First-principles data

tetragonal AlHf₂ (space group #139)
functional: revTPSS
D(E) averaged from about 0.2 eV below to about 0.2 eV above EF: 0.434 states/eV per atom
⟨vF⟩: 5.366 10⁵ m/s

monoclinic Ga₂SSe₂ (space group #8)
functional: RS-DDH
calculated band gap: 1.79 eV

calcite-type magnesium carbonate, (0001) plane strained biaxially by -0.75%
functional: DFT-PBEsol
remark: without LO-TO splitting
top zone-centre optical mode: 1455 cm⁻¹
experimental value: unstrained MgCO3 (R-3c): highest zone-centre phonon = 1446 cm⁻¹ (single crystal, Raman)

orthorhombic CNNbTa (space group #25)
functional: DFT (LDA)
calculated band gap: 0.00 eV

orthorhombic Al₃As₂Sb (space group #44), (010) plane strained biaxially by +1.5%
functional: DFT-PBEsol
calculated band gap: 1.05 eV

TiFe4Au (space group F-43m)
functional: MACE-MPA-0 (machine-learned potential)
Voigt–Reuss–Hill shear modulus: 73.15 GPa
E_Hill: 188.6 GPa
elastic stiffness constant C11: 237.1 GPa
elastic stiffness constant C12: 105.2 GPa
elastic stiffness constant C44: 78.38 GPa
Poisson's ratio (Voigt–Reuss–Hill average): 0.289

monoclinic AsIn₅P₃Sb (space group #8)
functional: DFT-HSE06
calculated band gap: 0.59 eV

CdSiN2 (space group I-42d)
functional: DFT-HSE06
volume: 11.7 A^3/atom

monoclinic Bi₂In₄Sr (space group #12)
functional: N12
E_f: -0.21 eV atom⁻¹

Cs2Ag2SeTe (space group P4mm)
functional: DFT (LDA)
remark: without LO-TO splitting
top zone-centre optical mode: 133 cm⁻¹

Cu2SnS3 (space group Imm2), at 6 GPa
functional: DFT-PBEsol
softest optical mode frequency at q = 0 (negative if unstable): 55.18 cm⁻¹

tetragonal AsHf₂Nb (space group #123)
functional: DFT-HSE06
volume: 18.9 A^3/atom

La2TeS (space group P63/mmc)
functional: DFT-PBEsol
D(E) averaged from about 0.2 eV below to about 0.2 eV above EF: 0.356 states/eV per atom
Voigt–Reuss–Hill shear modulus: 36.17 GPa
E_Hill: 93.14 GPa
elastic stiffness constant C11: 102.2 GPa
elastic stiffness constant C12: 49.56 GPa
elastic stiffness constant C13: 60.49 GPa

TiVGe (space group Pmm2)
functional: HISS
calculated band gap: 0.00 eV

tetragonal AgC₂Rb (space group #123)
functional: MACE-MPA-0 (machine-learned potential)
E_f: 0.27 eV atom⁻¹

orthorhombic CdCuSb₂ (space group #38)
functional: DFT-HSE06
calculated band gap: 0.00 eV

orthorhombic Si₂N₂O (disilicon dinitride oxide) (space group #36), (100) plane strained biaxially by -1.6%
functional: DFT-HSE06
calculated Eg^dir: 6.762 eV

trigonal AsB₃PSb (space group #156), -0.8% [0001] uniaxial strain
functional: PBEsol on HSE06 bands + SOC
mean mobility of electrons over crystal directions at 300 K: 813.5 cm²/(V s)
longitudinal electron mobility (parallel to stress, 300 K): 722.6 cm²/(V s)
electron mobility μe at 300 K averaged over directions normal to the stress axis: 859.0 cm²/(V s)
isotropically averaged hole mobility (T = 300 K): 2266 cm²/(V s)
300 K mobility of holes in the loading direction: 817.2 cm²/(V s)
average hole mobility perpendicular to the stress at 300 K: 2991 cm²/(V s)

tetragonal AlCu₂Ti (space group #99)
functional: DFT-PBEsol
bulk modulus B0: 139 GPa

rhombohedral Cu₅W (space group #155)
functional: DFT-PBEsol
vt (polycrystal): 2.001 km/s
elastic-constant Debye temperature TD: 292.5 K

monoclinic Cu₂Sn₂Sr (space group #12)
functional: r2SCAN+D3(BJ)
D(E) averaged from about 0.2 eV below to about 0.2 eV above EF: 0.378 states/eV per atom

V5NbC2N4 (space group Amm2)
functional: AM05
calculated band gap: 0.00 eV

tetragonal Ga₄LaTi₂ (space group #139)
functional: HISS
calculated band gap: 0.00 eV

Nb4Ni4SiGe3 (space group I4mm), -0.75% uniaxial strain along [110]
functional: DFT-r2SCAN
remark: without LO-TO splitting
top zone-centre optical mode: 399 cm⁻¹

rhombohedral TaAs (tantalum arsenide) (space group #160)
functional: DFT (LDA)
D(E) averaged from about 0.2 eV below to about 0.2 eV above EF: 0.463 states/eV per atom
⟨vF⟩: 3.061 10⁵ m/s

rhombohedral F₆Ge₄S (space group #146)
functional: PBEsol+D3(BJ)
remark: doubtful: it includes the strain energy of another functional's geometry
E_f: -1.70 eV atom⁻¹

tetragonal MgSn₂Y (space group #123)
functional: r2SCAN-L
volume: 24.5 A^3/atom

NaRb2TlF6 (space group R-3)
functional: DFT-r2SCAN
mean electronic dielectric constant ε∞: 2.194
polarization-averaged long-wavelength refractive index: 1.481
optical birefringence (extraordinary minus ordinary): -0.001

CF5NS2 (space group P-1), at 3 GPa
functional: rVV10
remark: without LO-TO splitting
top zone-centre optical mode: 1885 cm⁻¹

tetragonal AlMnSn (space group #107)
functional: DFT (LDA)
calculated band gap: 0.32 eV

α-SnS (space group Pnma), -1% biaxial strain in the (100) plane
functional: DFT-HSE06
calculated Eg^dir: 1.690 eV
experimental value: unstrained SnS (alpha-SnS, orthorhombic Pnma): smallest direct gap = 1.3 eV (single crystal, 300 K, spectroscopic ellipsometry)

orthorhombic ZnV₂O₆ (zinc metavanadate) (space group #38), (001) plane strained biaxially by -1%
functional: DD-r2SCANH
calculated Eg^dir: 4.443 eV
experimental value: unstrained ZnV2O6 (C2/m): smallest direct gap = 2.6 eV (powder, diffuse reflectance)